| compound | symmetry | system | experiment | functional | remark | result |
|---|---|---|---|---|---|---|
| ordered Hf$_{0.5}$Ti$_{0.5}$O$_2$ (100) surface | I$\bar{4}$m2, No. 119 | 7.7 Å film | - | PBE | - | ionization potential 6.78 eV |
| Au$_2$CuSn$_3$ (10$\bar{1}$0) surface | P$\bar{3}$m1, No. 164 | 7.4 Å film | - | r2SCAN | doubtful: it includes the strain energy of another functional's geometry | E$_{surf}$ 0.74 J m⁻² |
| MoPt$_2$Si$_3$ | Pmc2$_1$, No. 26 | - | - | PBE | - | mean density of states in a window of roughly ±0.4 eV centred on E$_F$ 0.218 states/eV per atom |
| Ga$_5$AlAs$_6$ | P3m1, No. 156 | Zn$_{Ga}$ (site 2 of 5), 1 in 15 | - | PBEsol | - | unit-cell edge length a 4.000 angstrom; c 19.85 angstrom; mean distance between the dopant and its 4 nearest neighbours 2.429 angstrom; per-atom volume change ΔV/V$_0$ -0.340 % |
| SnBiSbSe$_4$ | R3m, No. 160 | neutral V$_{Sb}$, 28-atom cell, from the pure elements | - | SCAN | doubtful: it includes the strain energy of another functional's geometry | ΔE$_f$ 1.21 eV |
| TaNb2Co3 | P4/mmm | W substituting for Nb, 1 in 8 | - | r2SCAN | - | mean density of states in a window of roughly ±0.4 eV centred on E$_F$ 0.501 states/eV per atom; near-E$_F$ spin polarization 38.01 %; net magnetic moment of the simulation cell (spin only) 22.54 Bohr magnetons; maximum spin magnetic moment on a single atom 1.726 Bohr magnetons |
| Ag$_2$S (010) surface | Cmcm, No. 63 | 13.9 Å film | - | PET-OMAD-S (machine-learned potential) | - | E$_{surf}$ 0.23 J m⁻² |
| TaRuNiAl (110) surface | P4mm, No. 99 | 8.4 Å film | - | WC | doubtful: it includes the strain energy of another functional's geometry | E$_{surf}$ 2.11 J m⁻² |
| Mg$_3$CdZn$_2$O$_6$ | P3m1, No. 156 | neutral Mg$_{Zn}$ (site 1 of 2), 36-atom cell | - | PBE | - | average outward displacement of the defect's nearest neighbors -0.020 angstrom; maximum atomic displacement in the host lattice 0.037 angstrom |
| Pd$_2$BiSb | P$\bar{6}$m2, No. 187 | - | - | WC | doubtful: it includes the strain energy of another functional's geometry | enthalpy of formation -0.37 eV atom⁻¹ |
| CdPSe$_3$ | R$\bar{3}$, No. 148 | atomically thin sheet, 1 layer | - | LDA | - | electron affinity (EA) 4.61 eV |
| NbC (0001) surface | P6$_3$/mmc, No. 194 | 4.4 Å film | - | RPBE | - | mean density of states in a window of roughly ±0.2 eV centred on E$_F$ 0.482 states/eV per atom |
| tetragonal BaTiO$_3$ | P4mm, No. 99 | neutral V$_{Ti}$, 40-atom cell, from the pure elements | - | PBEsol | - | ΔE$_f$ 14.68 eV |
| CoNiSi$_4$ | R$\bar{3}$m, No. 166 | neutral V$_{Co}$, 24-atom cell | - | PBE | - | mean density of states in a window of roughly ±0.4 eV centred on E$_F$ 0.269 states/eV per atom |
| CsCl-type RhAl | - | - | formation enthalpy = -212.7 kJ/mol (powder, direct synthesis calorimetry) | optB86b-vdW | doubtful: it includes the strain energy of another functional's geometry | enthalpy of formation -1.07 eV atom⁻¹ |
| α-LaC$_2$ | - | N$_{C}$, 1 in 16 | - | AM05 | - | mean density of states in a window of roughly ±0.4 eV centred on E$_F$ 0.339 states/eV per atom |
| SnGeSi10 | Cm | - | - | PBE | - | enthalpy of formation 0.05 eV atom⁻¹ |
| WSeTe | - | In substituting for W in a sheet, 1 in 12 | - | r2SCAN | doubtful: the moment doesn't fit the electron count, so bands are partly filled on this k-mesh | net magnetic moment of the simulation cell (spin only) 1.5 Bohr magnetons; maximum spin magnetic moment on a single atom 0.283 Bohr magnetons |
| ScNbSe$_2$Te$_2$ | Pmn2$_1$, No. 31 | - | - | PBE+D3(BJ) | - | mean density of states in a window of roughly ±0.4 eV centred on E$_F$ 0.420 states/eV per atom |
| Ti2SnGeO8 | Immm | (001) surface, 9.8 Å film | - | PBEsol | - | ionization potential 7.19 eV |
| β-Y$_2$Si$_2$O$_7$ (110) surface | - | 16.1 Å film | - | PBE | - | theoretical electronic band gap 4.34 eV |
| V$_2$CrFe (110) surface | P4/mmm, No. 123 | 8.1 Å film | - | PBEsol | doubtful | average nearest-neighbor distance 2.397 angstrom; slab thickness d between the centres of the outermost atoms 6.050 angstrom; shortest interatomic distance 2.307 angstrom |
| chalcopyrite CuGaSe$_2$ (110) surface | I$\bar{4}$2d, No. 122 | 7.9 Å film | bulk CuGaSe2 (chalcopyrite, I-42d): band gap = 1.68 eV | GLLB-SC | - | theoretical electronic band gap 2.36 eV |
| wurtzite SiC (10$\bar{1}$0) surface | - | 10.7 Å film, hydrogen-capped | - | PBE+D3(BJ) | - | ionization potential 4.95 eV |
| ordered Sc$_{0.75}$In$_{0.25}$N | P4/mmm, No. 123 | C$_{N}$ (next to 1 In and 5 Sc), 1 in 16 | - | SevenNet-l3i5 (machine-learned potential) | - | ΔE$_{sub}$ 2.80 eV |
| LaAu$_3$ | P6$_3$/mmc, No. 194 | - | - | PBEsol | - | average volume per atom 21.6 A^3/atom |
| ordered HfS$_{0.5}$Se$_{1.5}$ | P$\bar{3}$m1, No. 164 | - | HfS0.5Se1.5 (alloy, P-3m1): band gap = 1.35 eV (300 K, optical absorption edge) | HSE06@PBE | - | theoretical electronic band gap 1.32 eV |
| TaWN$_2$ (11$\bar{2}$0) surface | P3m1, No. 156 | 9.1 Å film | - | PBEsol | doubtful: the cells may differ in a second way, such as a distortion that only some of them made, so their differences needn't come from the stated change | average nearest-neighbor distance 1.995 angstrom; shortest interatomic distance 1.894 angstrom |
| β-Si3N4 | P63/m | (0001) surface, 5.9 Å film | Si3N4 (phase not stated): mean surface energy = 1.8 J/m² (clean powder) | WC | - | E$_{surf}$ 2.89 J m⁻² |
| ordered Ti$_{0.5}$Zr$_{0.5}$O$_2$ (100) surface | P$\bar{4}$2$_1$m, No. 113 | 4.8 Å film | - | PBE | - | E$_{surf}$ 0.73 J m⁻² |
| Bi$_3$SbS$_2$Te$_4$ | Cm, No. 8 | atomically thin sheet, 2 layers | - | SevenNet-0+D3(BJ) (machine-learned potential) | - | energy of cleavage 0.42 J m⁻² |
| defect stannite ZnIn$_2$Se$_4$ (101) surface | I$\bar{4}$2m, No. 121 | 10.2 Å film | - | PBE+D3 | doubtful: it includes the strain energy of another functional's geometry | E$_{surf}$ 0.61 J m⁻² |